PBEsol run on LiBPbO₄ in I4̄, No. 82 finished: elastic stiffness c13 = 59.12 GPa, elastic stiffness c33 = 92.90 GPa, elastic stiffness c44 = 39.77 GPa, VRH Poisson's ratio = 0.308, longitudinal wave speed c_L in a polycrystal = 4.543 km/s, polycrystalline transverse sound velocity = 2.395 km/s
PBEsol run on ordered WGe₀.₅Si₀.₅ in P6̄m2, No. 187 finished: elastic stiffness c13 = 196.9 GPa, elastic stiffness c33 = 408.6 GPa, elastic stiffness c44 = 206.0 GPa, VRH Poisson's ratio = 0.278, longitudinal wave speed c_L in a polycrystal = 5.431 km/s, polycrystalline transverse sound velocity = 3.010 km/s
PBE run on ZrTaSi2 in R-3m finished: elastic stiffness c13 = 117.0 GPa, elastic stiffness c33 = 169.1 GPa, elastic stiffness c44 = 102.7 GPa, ħω_p (directional average) = 4.333 eV, Drude plasma frequency for light polarized in the basal plane = 4.359 eV, ħω_p,c = 4.280 eV
LDA run on Ge₂Sc₂Te₅ in P3̄m1, No. 164 finished: elastic stiffness c13 = 21.73 GPa, elastic stiffness c33 = 61.58 GPa, elastic stiffness c44 = 19.94 GPa
LDA run on PbGe₃ in P3m1, No. 156 finished: elastic stiffness c13 = 27.20 GPa, elastic stiffness c33 = 127.0 GPa, elastic stiffness c44 = 29.64 GPa
PBEsol run on ordered In₀.₅Al₀.₅N in P3m1, No. 156 finished: elastic stiffness c13 = 96.04 GPa, elastic stiffness c33 = 332.1 GPa, elastic stiffness c44 = 62.33 GPa, VRH Poisson's ratio = 0.297, H_V (empirical estimate) = 11.47 GPa, longitudinal wave speed c_L in a polycrystal = 6.942 km/s
PBE run on BeHgS₂ in R3m, No. 160 finished: elastic stiffness c13 = 45.41 GPa, elastic stiffness c33 = 158.3 GPa, elastic stiffness c44 = 28.81 GPa, VRH Poisson's ratio = 0.311, longitudinal wave speed c_L in a polycrystal = 4.187 km/s, polycrystalline transverse sound velocity = 2.193 km/s
PBEsol run on MgZnSn₂O₆ in R3, No. 146 finished: elastic stiffness c13 = 89.57 GPa, elastic stiffness c33 = 219.0 GPa, elastic stiffness c44 = 49.36 GPa, VRH Poisson's ratio = 0.320, longitudinal wave speed c_L in a polycrystal = 6.239 km/s, polycrystalline transverse sound velocity = 3.207 km/s
PBEsol run on δ-WN finished: elastic stiffness c13 = 283.7 GPa, elastic stiffness c33 = 752.6 GPa, elastic stiffness c44 = 127.6 GPa, VRH Poisson's ratio = 0.305, longitudinal wave speed c_L in a polycrystal = 6.317 km/s, polycrystalline transverse sound velocity = 3.343 km/s
PBE run on CdZn4S5 in I-4m2 finished: elastic stiffness c13 = 52.02 GPa, elastic stiffness c33 = 82.66 GPa, elastic stiffness c44 = 31.88 GPa, VRH Poisson's ratio = 0.331, longitudinal wave speed c_L in a polycrystal = 4.799 km/s, polycrystalline transverse sound velocity = 2.410 km/s
PBE+D3(BJ) run on Al2PBr in R3m finished: elastic stiffness c13 = 11.05 GPa, elastic stiffness c33 = 33.58 GPa, elastic stiffness c44 = 6.13 GPa, VRH Poisson's ratio = 0.300
PBEsol run on CaMg₂PBi in P3m1, No. 156 finished: elastic stiffness c13 = 26.41 GPa, elastic stiffness c33 = 77.26 GPa, elastic stiffness c44 = 36.03 GPa
PBE run on GaBP₂ in R3m, No. 160 finished: elastic stiffness c13 = 44.46 GPa, elastic stiffness c33 = 265.7 GPa, elastic stiffness c44 = 66.90 GPa, VRH Poisson's ratio = 0.205, H_V (empirical estimate) = 11.46 GPa, longitudinal wave speed c_L in a polycrystal = 7.458 km/s
PBE run on ordered ZrS₁.₇₅Se₀.₂₅ in R3m, No. 160 finished: elastic stiffness c13 = 17.69 GPa, elastic stiffness c33 = 84.69 GPa, elastic stiffness c44 = 24.14 GPa, VRH Poisson's ratio = 0.225, longitudinal wave speed c_L in a polycrystal = 4.406 km/s, polycrystalline transverse sound velocity = 2.623 km/s
PBEsol run on YSc₂GaN₄ in I4/mmm, No. 139 finished: elastic stiffness c13 = 135.3 GPa, elastic stiffness c33 = 384.1 GPa, elastic stiffness c44 = 128.6 GPa
PBE+D3(BJ) run on ZrSeTe in P3m1, No. 156 finished: elastic stiffness c13 = 12.74 GPa, elastic stiffness c33 = 51.37 GPa, elastic stiffness c44 = 18.03 GPa, VRH Poisson's ratio = 0.205
PBEsol run on CsTlI₂ in P3̄m1, No. 164 finished: elastic stiffness c13 = 10.84 GPa, elastic stiffness c33 = 20.97 GPa, elastic stiffness c44 = 10.09 GPa, VRH Poisson's ratio = 0.335, longitudinal wave speed c_L in a polycrystal = 1.972 km/s, polycrystalline transverse sound velocity = 0.983 km/s
PBEsol run on TaMo₂ in P3̄m1, No. 164 finished: elastic stiffness c13 = 201.4 GPa, elastic stiffness c33 = 357.8 GPa, elastic stiffness c44 = 124.4 GPa, VRH Poisson's ratio = 0.317, longitudinal wave speed c_L in a polycrystal = 5.573 km/s, polycrystalline transverse sound velocity = 2.884 km/s
PBEsol run on WP in P6̄m2, No. 187 finished: elastic stiffness c13 = 187.0 GPa, elastic stiffness c33 = 549.0 GPa, elastic stiffness c44 = 190.7 GPa, VRH Poisson's ratio = 0.254, longitudinal wave speed c_L in a polycrystal = 6.085 km/s, polycrystalline transverse sound velocity = 3.493 km/s
PBEsol run on MgZn₂Se₃ in P3m1, No. 156 finished: elastic stiffness c13 = 36.48 GPa, elastic stiffness c33 = 106.5 GPa, elastic stiffness c44 = 17.51 GPa, VRH Poisson's ratio = 0.330, longitudinal wave speed c_L in a polycrystal = 4.380 km/s, polycrystalline transverse sound velocity = 2.207 km/s
PBE run on Pb₂CGe in R3m, No. 160 finished: elastic stiffness c13 = 29.56 GPa, elastic stiffness c33 = 87.62 GPa, elastic stiffness c44 = 19.65 GPa, VRH Poisson's ratio = 0.310, longitudinal wave speed c_L in a polycrystal = 3.097 km/s, polycrystalline transverse sound velocity = 1.624 km/s
PBEsol run on hcp Ag in P63/mmc finished: elastic stiffness c13 = 80.77 GPa, elastic stiffness c33 = 195.7 GPa, elastic stiffness c44 = 31.23 GPa, VRH Poisson's ratio = 0.362, longitudinal wave speed c_L in a polycrystal = 3.910 km/s, polycrystalline transverse sound velocity = 1.818 km/s [measured: Ag (Fm-3m): Poisson's ratio 0.37 (polycrystal, 295 K), transverse speed of sound 1610 m/s (298 K); Ag (phase not stated): longitudinal speed of sound 3.65 km/s (bulk (plate) velocity)]
PBE run on YGa₂N₃ in P3̄m1, No. 164 finished: elastic stiffness c13 = 81.64 GPa, elastic stiffness c33 = 368.9 GPa, elastic stiffness c44 = 73.67 GPa, VRH Poisson's ratio = 0.320, longitudinal wave speed c_L in a polycrystal = 6.443 km/s, polycrystalline transverse sound velocity = 3.313 km/s
r²SCAN run on Y₂Sc₅GaN₈ in P4/mmm, No. 123 finished: elastic stiffness c13 = 119.3 GPa, elastic stiffness c33 = 388.3 GPa, elastic stiffness c44 = 149.0 GPa, VRH Poisson's ratio = 0.213, longitudinal wave speed c_L in a polycrystal = 8.735 km/s, polycrystalline transverse sound velocity = 5.276 km/s
PBEsol run on Zr₂RhAuSn₂ in R3m, No. 160 finished: elastic stiffness c13 = 88.62 GPa, elastic stiffness c33 = 222.6 GPa, elastic stiffness c44 = 58.16 GPa, VRH Poisson's ratio = 0.302, longitudinal wave speed c_L in a polycrystal = 4.787 km/s, polycrystalline transverse sound velocity = 2.549 km/s
PBEsol run on PtAu in R3̄m, No. 166 finished: elastic stiffness c13 = 176.3 GPa, elastic stiffness c33 = 311.4 GPa, elastic stiffness c44 = 32.90 GPa, VRH Poisson's ratio = 0.392, longitudinal wave speed c_L in a polycrystal = 3.838 km/s, polycrystalline transverse sound velocity = 1.621 km/s
PBE run on HfNbC₂ in P4/mmm, No. 123, on the lattice of TaNbC2 finished: elastic stiffness c13 = 131.9 GPa, elastic stiffness c33 = 765.1 GPa, elastic stiffness c44 = 190.0 GPa, ħω_p (directional average) = 6.246 eV, Drude plasma frequency for light polarized in the basal plane = 6.035 eV, ħω_p,c = 6.647 eV
PBE run on NaLiHg in P6̄m2, No. 187 finished: elastic stiffness c13 = 11.56 GPa, elastic stiffness c33 = 26.10 GPa, elastic stiffness c44 = 5.57 GPa, VRH Poisson's ratio = 0.316, longitudinal wave speed c_L in a polycrystal = 2.338 km/s, polycrystalline transverse sound velocity = 1.212 km/s
PBEsol+U run on CsAu₃O₂ in P3̄m1, No. 164 (remark: doubtful: it relaxed to a cell whose proportions differ from the given one's by over 8%) finished: elastic stiffness c13 = 10.25 GPa, elastic stiffness c33 = 14.29 GPa, elastic stiffness c44 = 5.60 GPa, VRH Poisson's ratio = 0.319, longitudinal wave speed c_L in a polycrystal = 1.739 km/s, polycrystalline transverse sound velocity = 0.897 km/s
PBE run on CdHgBe2S4 in P3m1 finished: elastic stiffness c13 = 42.15 GPa, elastic stiffness c33 = 166.3 GPa, elastic stiffness c44 = 25.75 GPa, VRH Poisson's ratio = 0.310, longitudinal wave speed c_L in a polycrystal = 4.572 km/s, polycrystalline transverse sound velocity = 2.398 km/s
LDA run on ordered AlP₀.₂₅As₀.₇₅ in P3m1, No. 156 finished: elastic stiffness c13 = 37.80 GPa, elastic stiffness c33 = 160.8 GPa, elastic stiffness c44 = 34.86 GPa, VRH Poisson's ratio = 0.267, H_V (empirical estimate) = 6.478 GPa, longitudinal wave speed c_L in a polycrystal = 6.231 km/s
PBEsol run on ScZnInO₄ in R3m, No. 160 finished: elastic stiffness c13 = 95.64 GPa, elastic stiffness c33 = 227.1 GPa, elastic stiffness c44 = 51.48 GPa, VRH Poisson's ratio = 0.347, longitudinal wave speed c_L in a polycrystal = 6.457 km/s, polycrystalline transverse sound velocity = 3.127 km/s